Computed values

1. HBO2 (space group Cc): r²SCAN+rVV10 V/N 6.7 Å³/atom; vs observed: HBO2 (P21/c): volume = 8.79 Å³/atom (183 K, diffraction)
2. LaGdBi (space group I4/mmm, tetragonal): r2SCAN V/N 33.3 Å³/atom
3. U3BiN (space group Pm-3m): r²SCAN+rVV10 V/N 22.7 Å³/atom
4. Rb2Ni3S4 (space group Fmmm): PBE V/N 23.4 Å³/atom
5. Mn6PtGa (space group P4/mmm, tetragonal): r2SCAN V/N 14.5 Å³/atom
6. GdZnI5 (space group P4/n): r2SCAN V/N 40.9 Å³/atom
7. ErRhPb (space group P-62m, hexagonal): PBE V/N 21.8 Å³/atom
8. Li4Rh2ZnPb (space group I-42d, tetragonal): r2SCAN V/N 14.6 Å³/atom
9. Ba2Pd3O4Br2 (space group I4/mmm): HSE06 V/N 22.2 Å³/atom
10. SrLaCoFeO6 (space group F-43m, cubic): r²SCAN+U V/N 11.3 Å³/atom
11. BaCdTe2 (space group I4/mcm, tetragonal): HSE06 V/N 33.6 Å³/atom
12. Cs3CuF5 (space group C2/c, monoclinic): r2SCAN V/N 22.6 Å³/atom
13. LuY(BO3)2 (space group P21, monoclinic): PBE V/N 11.8 Å³/atom
14. Cu2ZnO2 (space group P41212, tetragonal): r2SCAN V/N 12.0 Å³/atom
15. RbMnN2 (space group Fd-3m, cubic): r²SCAN+rVV10 V/N 15.6 Å³/atom
16. Cu2FeSnSe4 (space group I-42m): PBE V/N 23.5 Å³/atom
17. LiMn2F6 (space group P42/mnm, tetragonal): PBE V/N 11.9 Å³/atom
18. Ba4Al11Sn12 (space group I-43m, cubic): r²SCAN+rVV10 V/N 28.8 Å³/atom
19. MgSn2(BO3)2 (space group R-3): r²SCAN+rVV10 V/N 13.5 Å³/atom
20. Hg3VS2F6 (space group C2/m, monoclinic): r²SCAN+rVV10 V/N 17.7 Å³/atom
21. Li2NbReAl2 (space group P4/nmm, tetragonal), non-spin-polarized: r2SCAN V/N 17.0 Å³/atom
22. CeFe5P3 (space group Cmcm, orthorhombic): PBE V/N 13.2 Å³/atom
23. Li9Al (space group R-3m, rhombohedral): PBE V/N 18.6 Å³/atom
24. T2-Ta5SiB2: PBE V/N 14.1 Å³/atom
25. LaAu3 (space group Cmcm, orthorhombic): r2SCAN V/N 22.4 Å³/atom
26. AlSiP3 (space group Pnma, orthorhombic): PBE V/N 18.0 Å³/atom; vs observed: volume = 17.61 Å³/atom (diffraction)
27. ZnAl2GeP4 (space group P-42m, tetragonal): r²SCANh V/N 20.2 Å³/atom
28. YThFe4Ge4 (space group P4/mmm): PBEsol V/N 15.8 Å³/atom
29. Ba3SnO (space group Imma, orthorhombic): PBE V/N 33.1 Å³/atom; vs observed: Ba3SnO (Pm-3m): volume = 32.34 Å³/atom (diffraction)
30. NiBe2B3 (space group P21/m, monoclinic): r2SCAN V/N 7.4 Å³/atom
31. KLi3I4 (space group Pmn21): r2SCAN V/N 38.4 Å³/atom
32. LiMnP (space group Fddd, orthorhombic): r²SCAN+rVV10 V/N 15.9 Å³/atom